BaCaCdPd (R3m, #160) was studied in GGA-PBEsol, where its density of states within about 0.2 eV of the Fermi level equals 0.670 states/eV per atom, its mean Fermi velocity equals 3.789 10⁵ m/s, its shear modulus (Hill average) equals 5.90 GPa, its Young's modulus (Hill average) equals 16.50 GPa, its elastic constant C11 equals 45.10 GPa and its elastic constant C12 equals 40.29 GPa.
Within GGA-PBEsol, Hf3Rh4Ta (Cm, #8) is found to have a formation energy of -0.7 eV/atom.
lithium tetraiodoaluminate (I-4, #82) (-0.5% (100) biaxial strain) was studied in r²SCAN, where its theoretical band gap equals 4.2 eV.
Within GW (G₀W₀@r2SCAN), Cd8SeTe7 (P-4m2) is found to have a theoretical band gap of 1.3 eV.
K3Rb3S2Se3Te (R3, #146) (-1.5% uniaxial deformation along [1-100]) was studied in HSE, where its mean transverse strain equals 0.460 %.
Within PBEsol+D3, Al2In2O8Sn (C2/m, #12) is found to have a formation energy of -2.2 eV/atom.
Within optB88-vdW, GaIr3V2 (P4/mmm, #123) is found to have a theoretical band gap of 0.0 eV.
ordered In0.8Ga0.2As0.6Sb0.4 (R3m, #160) (+1.5% (11-20) biaxial strain) was studied in r²SCAN, where its lattice constant c equals 54.76 Å, its density equals 5.412 g/cm³, its mean distance to the nearest neighbour equals 2.671 Å, its shortest distance from In to its first shell of neighbours equals 2.655 Å, its longest distance from In to its first shell of neighbours equals 2.860 Å and its strain normal to the (11-20) plane equals -1.085 %.
Within GGA-PBEsol, HfSiZn2 (P4/mmm, #123) is found to have a phonon-limited resistivity at 300 K of 12 μΩ cm.
Within GGA-PBEsol, WPt2 (I4/mmm) (on the lattice of TaPt2) (remark: without LO-TO splitting) is found to have a highest zone-center phonon frequency of 159 cm-1.
Within GGA-PBEsol, BaCaP2Zn (Cmc21, #36) (remark: without LO-TO splitting) is found to have a highest zone-center phonon frequency of 289 cm-1.
Within PET-MAD-S 1.6 (machine-learned potential), ordered Sn0.125Ge0.875 (P3m1, #156) is found to have a mean lattice thermal conductivity at 300 K of 23.67 W/(m K), a lattice thermal conductivity across the c axis at 300 K of 26.38 W/(m K), a lattice thermal conductivity along the c axis at 300 K of 18.27 W/(m K) and a mean lattice thermal conductivity at 300 K with a single isotope of each element of 25.82 W/(m K). When Sn0.125Ge0.875 (alloy, Fd-3m) is measured, the thermal conductivity is 5.2 W/(m K) (film, 700 nm, 295 K, Raman thermometry).